{"compound": "ordered Al0.5Ga0.5Sb", "space_group": "P-4m2, tetragonal", "method": "DFT-PBE", "shear modulus (Hill average) [GPa]": 29.04, "Young's modulus (Hill average) [GPa]": 72.36, "energy of mixing from GaSb and AlSb in the F-43m structure [meV/atom]": 3.686, "Poisson's ratio (Hill average)": 0.246, "longitudinal speed of sound in a polycrystal [km/s]": 4.287, "transverse speed of sound in a polycrystal [km/s]": 2.489}
{"compound": "PdNi", "space_group": "P-6m2", "method": "MACE-MPA-0 (machine-learned potential)", "shear modulus (Hill average) [GPa]": 65.04, "Young's modulus (Hill average) [GPa]": 172.9, "elastic constant C11 [GPa]": 259.5, "elastic constant C12 [GPa]": 137.4, "elastic constant C13 [GPa]": 105.2, "elastic constant C33 [GPa]": 301.8}
{"compound": "SrCaAsBr", "space_group": "P4/mmm, tetragonal", "method": "DFT-PBE", "shear modulus (Hill average) [GPa]": 22.94, "Young's modulus (Hill average) [GPa]": 57.06, "elastic constant C11 [GPa]": 63.04, "elastic constant C12 [GPa]": 30.87, "elastic constant C13 [GPa]": 9.35, "elastic constant C33 [GPa]": 111.0}
{"compound": "ordered Mg0.4Zn0.6S0.6Se0.4", "space_group": "R3m, rhombohedral", "method": "SevenNet-0 (machine-learned potential)", "shear modulus (Hill average) [GPa]": 23.60, "Young's modulus (Hill average) [GPa]": 62.48, "elastic constant C11 [GPa]": 92.25, "elastic constant C12 [GPa]": 45.38, "elastic constant C13 [GPa]": 37.50, "elastic constant C33 [GPa]": 107.0}
{"compound": "ordered Mg0.375Cd0.125Hg0.25Zn0.25Te", "space_group": "C2, monoclinic", "method": "PET-OMat-S+D3(BJ) (machine-learned potential)", "shear modulus (Hill average) [GPa]": 14.17, "Young's modulus (Hill average) [GPa]": 38.04, "highest zone-centre vibration of the computed cell [cm⁻¹]": 271.5, "energy of mixing from Cd2HgZnTe4 and Mg2HgZnTe4 in the I-4 structure [meV/atom]": -0.299, "Poisson's ratio (Hill average)": 0.342, "longitudinal speed of sound in a polycrystal [km/s]": 3.258}
{"compound": "zinc-blende GaSb", "space_group": "F-43m", "method": "vdW-DF-cx", "remark": "doubtful", "shear modulus (Hill average) [GPa]": 26.88, "Young's modulus (Hill average) [GPa]": 68.20, "elastic constant C11 [GPa]": 74.71, "elastic constant C12 [GPa]": 36.34, "elastic constant C44 [GPa]": 33.69, "Poisson's ratio (Hill average)": 0.269, "expt.": "shear modulus 35.4 GPa (zincblende, isotropic polycrystal average), Young's modulus 76 GPa (sphalerite), C11 88.5 GPa (cubic, 298 K), C12 40.4 GPa (ZnS type, single crystal, adiabatic), C44 43.3 GPa (zincblende, single crystal), Poisson's ratio 0.3 (sphalerite)"}
{"compound": "cadmium gold phosphide CdAu3P6", "space_group": "C2, monoclinic", "method": "SevenNet-l3i5 (machine-learned potential)", "shear modulus (Hill average) [GPa]": 12.38, "Young's modulus (Hill average) [GPa]": 34.97, "highest zone-centre vibration of the computed cell [cm⁻¹]": 372.7, "Poisson's ratio (Hill average)": 0.412, "longitudinal speed of sound in a polycrystal [km/s]": 3.363, "transverse speed of sound in a polycrystal [km/s]": 1.300}
{"compound": "anatase-type SnO2", "space_group": "I4_1/amd, tetragonal", "method": "DFT (LDA)", "shear modulus (Hill average) [GPa]": 53.28, "Young's modulus (Hill average) [GPa]": 143.5, "elastic constant C11 [GPa]": 295.4, "elastic constant C12 [GPa]": 74.13, "elastic constant C13 [GPa]": 115.0, "elastic constant C33 [GPa]": 212.1, "expt.": "SnO2 (P42/mnm): shear modulus 101.8 GPa (single crystal, average of measured elastic constants), Young's modulus 263 GPa (298 K)"}
{"compound": "Mg2GeO4", "space_group": "I-42d", "method": "MACE-MPA-0+D3(BJ) (machine-learned potential)", "shear modulus (Hill average) [GPa]": 36.29, "Young's modulus (Hill average) [GPa]": 94.83, "elastic constant C11 [GPa]": 103.7, "elastic constant C12 [GPa]": 76.27, "elastic constant C13 [GPa]": 63.34, "elastic constant C33 [GPa]": 121.8, "expt.": "Mg2GeO4 (spinel, Fd-3m): shear modulus 110 GPa (single crystal, 298 K)"}
{"compound": "ordered Al0.5In0.5As0.25Sb0.75", "space_group": "Amm2, orthorhombic", "method": "DFT (LDA)", "remark": "doubtful", "shear modulus (Hill average) [GPa]": 24.81, "Young's modulus (Hill average) [GPa]": 64.54, "Poisson's ratio (Hill average)": 0.300, "Vickers hardness (empirical estimate) [GPa]": 3.746, "longitudinal speed of sound in a polycrystal [km/s]": 4.123, "transverse speed of sound in a polycrystal [km/s]": 2.201}
{"compound": "CoNi5Cu2 intermetallic", "space_group": "Pm, monoclinic", "method": "EAM (force field)", "shear modulus (Hill average) [GPa]": 77.87, "Young's modulus (Hill average) [GPa]": 201.5, "highest zone-centre vibration of the computed cell [cm⁻¹]": 314.1, "energy of mixing from Ni3Cu and Co3Cu in the R-3m structure [meV/atom]": 0.459}
{"compound": "ordered W0.25Mo0.75S2", "space_group": "P-6m2, hexagonal", "method": "PBE+D3(BJ)", "shear modulus (Hill average) [GPa]": 46.66, "Young's modulus (Hill average) [GPa]": 112.4, "elastic constant C11 [GPa]": 237.6, "elastic constant C12 [GPa]": 54.73}
{"compound": "MgZnSnGeO6", "space_group": "R3", "method": "rigid-ion Morse (force field)", "shear modulus (Hill average) [GPa]": 77.64, "Young's modulus (Hill average) [GPa]": 201.8, "elastic constant C11 [GPa]": 331.4, "elastic constant C12 [GPa]": 132.2, "elastic constant C13 [GPa]": 86.10, "elastic constant C33 [GPa]": 261.2}
{"compound": "CoCuAl2 intermetallic", "space_group": "P4/mmm, tetragonal", "method": "MACE-MPA-0 (machine-learned potential)", "shear modulus (Hill average) [GPa]": 70.94, "Young's modulus (Hill average) [GPa]": 184.9, "elastic constant C11 [GPa]": 219.5, "elastic constant C12 [GPa]": 124.4, "elastic constant C13 [GPa]": 131.0, "elastic constant C33 [GPa]": 199.1}
{"compound": "Li4GeS4", "space_group": "Cmcm", "method": "SevenNet-0+D3(BJ) (machine-learned potential)", "shear modulus (Hill average) [GPa]": 13.12, "Young's modulus (Hill average) [GPa]": 35.39, "highest zone-centre vibration of the computed cell [cm⁻¹]": 415.0, "Poisson's ratio (Hill average)": 0.348, "longitudinal speed of sound in a polycrystal [km/s]": 4.888, "transverse speed of sound in a polycrystal [km/s]": 2.359}
{"compound": "InGa2Sb3", "space_group": "I-4m2", "method": "DFT-PBEsol", "shear modulus (Hill average) [GPa]": 25.37, "Young's modulus (Hill average) [GPa]": 64.69, "elastic constant C11 [GPa]": 85.39, "elastic constant C12 [GPa]": 22.14, "elastic constant C13 [GPa]": 36.22, "elastic constant C33 [GPa]": 71.74}
{"compound": "Hf4Ta2In5 intermetallic", "space_group": "C2/c, monoclinic", "method": "SevenNet-0 (machine-learned potential)", "shear modulus (Hill average) [GPa]": 33.34, "Young's modulus (Hill average) [GPa]": 91.26, "highest zone-centre vibration of the computed cell [cm⁻¹]": 190.6, "energy of mixing from Ta6In5 and Hf6In5 in the P63/mmc structure [meV/atom]": -21.98}
{"compound": "lithium indium cobalt oxide Li3InCo2O6", "space_group": "C2/m, monoclinic", "method": "DFT-PBEsol", "shear modulus (Hill average) [GPa]": 57.56, "Young's modulus (Hill average) [GPa]": 150.2, "highest zone-centre vibration of the computed cell [cm⁻¹]": 577.3, "energy of mixing from LiCoO2 and LiInO2 in the R-3m structure [meV/atom]": 62.23, "Poisson's ratio (Hill average)": 0.305, "longitudinal speed of sound in a polycrystal [km/s]": 6.150}
{"compound": "Sn2GeSeTe2", "space_group": "P3m1, trigonal", "method": "DFT-PBEsol", "shear modulus (Hill average) [GPa]": 28.80, "Young's modulus (Hill average) [GPa]": 70.65, "elastic constant C11 [GPa]": 90.77, "elastic constant C12 [GPa]": 22.01}
{"compound": "ordered Si0.5Sn0.5", "space_group": "Fm-3m, cubic", "method": "PET-OMAD-S (machine-learned potential)", "shear modulus (Hill average) [GPa]": 28.56, "Young's modulus (Hill average) [GPa]": 75.79, "elastic constant C11 [GPa]": 170.5, "elastic constant C12 [GPa]": 24.22, "elastic constant C44 [GPa]": 13.35, "Poisson's ratio (Hill average)": 0.327}
{"compound": "antiperovskite K3AuO", "method": "DFT-PBEsol", "shear modulus (Hill average) [GPa]": 12.66, "Young's modulus (Hill average) [GPa]": 31.70, "elastic constant C11 [GPa]": 46.76, "elastic constant C12 [GPa]": 8.59, "elastic constant C44 [GPa]": 9.56}
{"compound": "BiSb3Se3Te3", "space_group": "Pm, monoclinic", "method": "PET-OMat-S+D3(BJ) (machine-learned potential)", "shear modulus (Hill average) [GPa]": 19.54, "Young's modulus (Hill average) [GPa]": 49.55, "Poisson's ratio (Hill average)": 0.268}
{"compound": "barium niobium manganese arsenide BaNbMnAs2", "space_group": "I-4m2, tetragonal", "method": "PET-OMat-S (machine-learned potential)", "shear modulus (Hill average) [GPa]": 27.58, "Young's modulus (Hill average) [GPa]": 71.01, "elastic constant C11 [GPa]": 80.80, "elastic constant C12 [GPa]": 51.84, "elastic constant C13 [GPa]": 40.22, "elastic constant C33 [GPa]": 76.55}
{"compound": "Ti2FeCo2Ga", "space_group": "Cmcm", "method": "SevenNet-0 (machine-learned potential)", "shear modulus (Hill average) [GPa]": 44.28, "Young's modulus (Hill average) [GPa]": 121.6, "highest zone-centre vibration of the computed cell [cm⁻¹]": 333.2, "energy of mixing from Ti2Fe3Ga and Ti2Co3Ga in the P63/mmc structure [meV/atom]": -2.437, "Poisson's ratio (Hill average)": 0.373, "longitudinal speed of sound in a polycrystal [km/s]": 5.495}
{"compound": "ordered In0.5Ga0.5N", "space_group": "Cm, monoclinic", "method": "DFT-PBE", "shear modulus (Hill average) [GPa]": 72.03, "Young's modulus (Hill average) [GPa]": 184.8, "Poisson's ratio (Hill average)": 0.283, "Vickers hardness (empirical estimate) [GPa]": 10.88, "longitudinal speed of sound in a polycrystal [km/s]": 6.104, "transverse speed of sound in a polycrystal [km/s]": 3.358}
{"compound": "ordered In2.5Al0.5BP4", "space_group": "Pm, monoclinic", "method": "PET-OMAD-S (machine-learned potential)", "shear modulus (Hill average) [GPa]": 37.97, "Young's modulus (Hill average) [GPa]": 97.92, "highest zone-centre vibration of the computed cell [cm⁻¹]": 647.6}
{"compound": "tin lead selenide SnPbSe2", "space_group": "P4/mmm, tetragonal", "method": "DFT-PBEsol", "remark": "doubtful: the result may have an error that comes from the set-up or the analysis", "shear modulus (Hill average) [GPa]": 30.22, "Young's modulus (Hill average) [GPa]": 76.83, "Poisson's ratio (Hill average)": 0.271, "longitudinal speed of sound in a polycrystal [km/s]": 3.619, "transverse speed of sound in a polycrystal [km/s]": 2.028, "elastic Debye temperature [K]": 223.1}
{"compound": "cobalt nickel silicide CoNiSi4", "space_group": "P4/mmm, tetragonal", "method": "DFT-PBE", "shear modulus (Hill average) [GPa]": 74.59, "Young's modulus (Hill average) [GPa]": 194.6, "energy of mixing from NiSi2 and CoSi2 in the Fm-3m structure [meV/atom]": -36.77}
{"compound": "IrNiGe2", "space_group": "Pmn21", "method": "SevenNet-l3i5 (machine-learned potential)", "shear modulus (Hill average) [GPa]": 38.78, "Young's modulus (Hill average) [GPa]": 107.2}
{"compound": "Ti2GeO6", "space_group": "C2", "method": "SevenNet-l3i5+D3(BJ) (machine-learned potential)", "shear modulus (Hill average) [GPa]": 12.33, "Young's modulus (Hill average) [GPa]": 28.95, "highest zone-centre vibration of the computed cell [cm⁻¹]": 939.8, "Poisson's ratio (Hill average)": 0.174, "longitudinal speed of sound in a polycrystal [km/s]": 3.248, "transverse speed of sound in a polycrystal [km/s]": 2.040}
{"compound": "FeCoNi", "space_group": "I4mm", "method": "MACE-MPA-0 (machine-learned potential)", "shear modulus (Hill average) [GPa]": 71.88, "Young's modulus (Hill average) [GPa]": 189.4, "elastic constant C11 [GPa]": 299.1, "elastic constant C12 [GPa]": 70.50, "elastic constant C13 [GPa]": 141.6, "elastic constant C33 [GPa]": 251.7, "expt.": "FeCoNi (alloy, Fm-3m): shear modulus 65 GPa (isotropic average from single-crystal sound velocities); FeCoNi (fcc, Fm-3m): Young's modulus 162.3 GPa (tensile test)"}
{"compound": "ordered Ge0.7Si0.3", "space_group": "Imm2, orthorhombic", "method": "GFN1-xTB (tight binding)", "shear modulus (Hill average) [GPa]": 37.38, "Young's modulus (Hill average) [GPa]": 95.89, "Poisson's ratio (Hill average)": 0.283, "Vickers hardness (empirical estimate) [GPa]": 5.644, "longitudinal speed of sound in a polycrystal [km/s]": 5.437, "transverse speed of sound in a polycrystal [km/s]": 2.993}